Computed values

Formula & Symmetry & System & Method & Remark & Result & lab value \\
\hline
LiGaTe2 & R32 & - & r2SCAN+rVV10 & - & magnetic moment 0.00 Bohr magnetons per atom & - \\
HfZr3C4 & Pm-3m & - & DFT-r2SCAN & - & magnetic moment 0.00 Bohr magnetons per atom & - \\
W7Zn & Im-3m & - & DFT-r2SCAN & - & ΔHf 0.18 eV/atom & - \\
LiAlAs4 & F222 & - & a learned potential, on slabs that it relaxed and DFT didn't & - & mean surface energy γ of the equilibrium morphology (slabs relaxed by ML force field, not by DFT) 0.70 J/m^2; area fraction of the dominant facet family in the Wulff shape (MLIP-relaxed slabs, no DFT relaxation) 31 %; flatness of the Wulff construction from slabs optimized with a machine-learned interatomic potential and not with DFT 1.67; elongation of the Wulff construction from slabs optimized with a machine learning interatomic potential but not with DFT 1.14; sphericity of the equilibrium crystal shape from slabs relaxed with a machine-learning potential rather than DFT 0.90 & - \\
Mn23O42(AsO4)2 & R-3 & - & r2SCAN+U+rVV10 & - & exfoliation energy per unit area 9.0 meV/Å^2 & - \\
RbBa7Sc4Nb4O24 & P-43m & - & DFT-r2SCAN & - & volume 14.0 Å³/atom & - \\
Ba2Ca6Rh & Fm-3m & - & r2SCAN+rVV10 & - & ΔHf -0.12 eV/atom & - \\
Ag2CdSiS4 & I-42m & - & DFT-HSE06 & - & theoretical band gap Eg 2.10 eV & Ag2CdSiS4 (Pmn21): band gap = 2.56 eV (powder, diffuse reflectance) \\
MgCu2Si2 & I4/mmm & - & DFT-PBEsol & - & theoretical band gap Eg 0.00 eV & - \\
NbO2Br & P4/n & - & DFT-r2SCAN & - & volume 21.4 Å³/atom & - \\
TiTa2Si6 & C222 & - & r2SCAN+rVV10 & - & ρ 7.52 g/cm³; energy above the convex hull of competing phases -9 meV/atom; cohesive energy 6.14 eV/atom; DOS at the Fermi level 0.20 per eV per atom & - \\
NbNi8 & I4/mmm & (4 1 1) surface & DFT-PBEsol & - & vacuum work function 4.84 eV & - \\
ScPt & P6_3/mmc & - & DFT-r2SCAN & - & magnetic moment 0.00 Bohr magnetons per atom & - \\
Fe9GaGe2 & I4/mmm & (1 1 6) surface & RPBE & relaxed again to a c axis 8% longer than its try's & Ead of O using RPBE -0.63 eV; Ead of C using RPBE 1.31 eV; RPBE adsorption energy difference E_ads(C) − E_ads(O) 1.94 eV & - \\
Ca2Cu6Pt7AuO24 & P-1 & - & r2SCAN+U & - & modulus of rigidity (G) 76 GPa; modulus of elasticity in tension 205 GPa & - \\
Sr3Ni4 & R-3m & - & r2SCAN+rVV10 & - & magnetic moment 0.00 Bohr magnetons per atom & - \\
Ca2TaSbO7 & C2/m & - & DFT-r2SCAN & - & modulus of rigidity (G) 107 GPa; modulus of elasticity in tension 265 GPa & - \\
Nd2AlN3 & C2/c & - & DFT-r2SCAN & 4f moments left out & magnetic moment 0.00 Bohr magnetons per atom & - \\
TlGa26SbAs26 & F-43m & - & r2SCANh & - & magnetic moment 0.00 Bohr magnetons per atom & - \\
SrCaU2O8 & C2/m & - & DFT-HSE06 & - & theoretical band gap Eg 3.65 eV & - \\
HfMo2O8 & P6_3/m & - & DFT-r2SCAN & - & weighted surface energy of the Wulff shape 0.41 J/m^2; largest {hkl} Wulff area fraction 68 %; Wulff shape flatness 1; elongation of the crystal's equilibrium form 1.76; Wadell sphericity of the Wulff polyhedron 0.88; E_f of a 5 nm nanoparticle -2.439 eV/atom & - \\
W4BeB4 & Amm2 & (1 1 3) surface & DFT-r2SCAN & - & surface energy per unit area 2.77 J/m^2 & - \\
ScHfN2 & P4/mmm & - & DFT-r2SCAN & - & ΔHf -2.11 eV/atom & - \\
CaInN & Cmcm & - & r2SCAN+rVV10 & - & magnetic moment 0.00 Bohr magnetons per atom & - \\